DFT (r2SCAN) gives orthorhombic NiPtCo5Fe5 (Imm2) an a-axis length of 3.996 Å, a unit-cell edge length b of 4.001 Å and a lattice parameter c of 17.65 Å.

hybrid DFT (HSE06) gives Zr substituting for Ta (site 1 of 2) in Bi4Ta2O11 (P-1) (1 in 4) an a-axis length of 6.637 Å, a unit-cell edge length b of 7.670 Å, a lattice parameter c of 9.943 Å, a ⟨d⟩ from the doped site to its 6 NNs of 2.092 Å and a change in cell volume per atom of -0.364 %.

DFT (r2SCAN) predicts that Cd substituting for Ag (site 2 of 2) in MgAg2AsS4 (I-4) (1 in 8) has an a-axis length of 5.808 Å, a lattice parameter c of 11.13 Å, a ⟨d⟩ from the doped site to its 4 NNs of 2.526 Å and a change in cell volume per atom of 1.539 %.

DFT (r2SCAN) predicts that the point defect Ag_Cu in trigonal Cu2Pt7 (P-31m) (1 of 6 replaced) has an a-axis length of 4.748 Å, a lattice parameter c of 6.798 Å, a ⟨d⟩ from the doped site to its 12 NNs of 2.761 Å and a change in cell volume per atom of 1.195 %.

DFT (r2SCAN) gives CrTiZrN3 (I4mm) an a-axis length of 3.109 Å, a lattice parameter c of 12.94 Å, a volumetric mass density of 6.192 g/cm3, an average distance from each atom to its closest neighbor of 2.060 Å and a minimum atomic pair distance r_min of 1.973 Å.

DFT (r2SCAN) predicts that Si substituting for In in NaAgIn2Te4 (I-42m) (1 in 10) has an a-axis length of 6.422 Å, a lattice parameter c of 13.87 Å, a ⟨d⟩ from the doped site to its 4 NNs of 2.582 Å and a change in cell volume per atom of -0.647 %.

DFT (r2SCAN) gives the point defect Nb_Zr (site 3 of 3) in tetragonal Ti3Zr5N8 (P4/mmm) (doped with 5% niobium) an a-axis length of 3.167 Å, a lattice parameter c of 17.81 Å, a ⟨d⟩ from the doped site to its 6 NNs of 2.272 Å and a change in cell volume per atom of -0.407 %.

DFT (r2SCAN) predicts that Ca substituting for Cu in L12 AuCu3 (Pm-3m) (1 in 24) has an a-axis length of 3.780 Å, a ⟨d⟩ from the doped site to its 12 NNs of 2.809 Å and a change in cell volume per atom of 3.529 %.

DFT (r2SCAN) predicts that Ba2MgSbO6 (Fm-3m) has an a-axis length of 8.194 Å.

DFT (r2SCAN) predicts that hexagonal Y3Ge5 (P-62c) has an a-axis length of 6.902 Å and a lattice parameter c of 8.334 Å.

DFT (r2SCAN) predicts that the point defect Au_Ni (next to 11 Ni and 1 Ta) in tetragonal Ni8Ta (I4/mmm) (1 of 24 replaced) has an a-axis length of 7.615 Å, a lattice parameter c of 3.546 Å, a ⟨d⟩ from the doped site to its 12 NNs of 2.573 Å and a change in cell volume per atom of 2.428 %.

r²SCAN+D3(BJ) gives monoclinic VB2F8 (C2/m) an a-axis length of 9.464 Å, a unit-cell edge length b of 5.868 Å and a lattice parameter c of 4.796 Å.

DFT (r2SCAN) predicts that Te substituting for As (6-fold site) in BaSrCdAs2 (Cmc21) (1 in 12) has an a-axis length of 4.592 Å, a unit-cell edge length b of 17.85 Å, a lattice parameter c of 7.610 Å, a ⟨d⟩ from the doped site to its 6 NNs of 3.259 Å and a change in cell volume per atom of 1.763 %.

DFT (PBEsol) gives ErCuSi (P63/mmc) an a-axis length of 4.090 Å and a lattice parameter c of 7.390 Å. Measurements on it find a = 4.129, c = 7.299 Å (diffraction).

DFT (r2SCAN) gives Ga substituting for Zn in Ca2MgZnBi4 (C2) (1 in 4) an a-axis length of 6.393 Å, a unit-cell edge length b of 6.394 Å, a lattice parameter c of 11.80 Å, a ⟨d⟩ from the doped site to its 8 NNs of 3.095 Å and a change in cell volume per atom of 0.753 %.

DFT (r2SCAN) predicts that the point defect Cd_Mg (site 1 of 3) in orthorhombic ZnMg2O3 (Cmmm) (1 of 16 replaced) has an a-axis length of 4.256 Å, a unit-cell edge length b of 12.76 Å, a lattice parameter c of 4.251 Å, a ⟨d⟩ from the doped site to its 6 NNs of 2.248 Å and a change in cell volume per atom of 1.802 %.

DFT (r2SCAN) gives tetragonal TiMgLi2O4 (I-4m2) an a-axis length of 4.033 Å and a lattice parameter c of 8.718 Å.

DFT (r2SCAN) gives rhombohedral SnCdRb2Cl6 (R-3) an a-axis length of 7.639 Å and a lattice parameter c of 18.06 Å.

DFT (r2SCAN) predicts that Al substituting for Hg in RbHgSbSe3 (P21/c) (1 in 4) (remark: doubtful: the k-mesh, or the interpolation on it, may be too coarse) has an a-axis length of 7.879 Å, a unit-cell edge length b of 11.63 Å and a lattice parameter c of 8.818 Å.

DFT (r2SCAN) gives the point defect Zr_Ba in rhombohedral AgMg3Ba2 (R-3m) (1 of 8 replaced) an a-axis length of 6.290 Å, a lattice parameter c of 15.77 Å, a ⟨d⟩ from the doped site to its 16 NNs of 3.592 Å and a change in cell volume per atom of -5.287 %.

DFT (r2SCAN) predicts that tetragonal NiBa3N2O (P4/mmm) has an a-axis length of 4.051 Å and a lattice parameter c of 9.146 Å.

DFT (r2SCAN) predicts that In substituting for Bi in Bi2O2Te (I4/mmm) (25% In) has an a-axis length of 3.926 Å, a lattice parameter c of 12.84 Å, a ⟨d⟩ from the doped site to its 4 NNs of 2.272 Å and a change in cell volume per atom of -2.762 %.

DFT (r2SCAN) gives the point defect Pt_Ni in rhombohedral Ni2Co3Fe3 (R-3m) (doped with 25% platinum) an a-axis length of 2.581 Å, a ⟨d⟩ from the doped site to its 12 NNs of 2.634 Å and a change in cell volume per atom of 4.426 %.

DFT (r2SCAN) predicts that the point defect Si_Bi in monoclinic InBi2S4Cl (C2/m) (1 of 6 replaced) has an a-axis length of 12.66 Å, a unit-cell edge length b of 3.854 Å, a lattice parameter c of 9.105 Å, a ⟨d⟩ from the doped site to its 3 NNs of 2.174 Å and a change in cell volume per atom of 1.119 %.